When Li2O (antifluorite, Fm-3m) at ambient pressure is measured, the highest zone-centre phonon is 520 cm⁻¹ (powder, Raman spectroscopy). According to PET-OMAD-S (machine-learned potential), lithium oxide (Li<sub>2</sub>O) [Fm-3m] (at 10 GPa) (remark: without LO-TO splitting) has a maximum zone-center phonon frequency (no LO-TO splitting) of 603 cm^-1.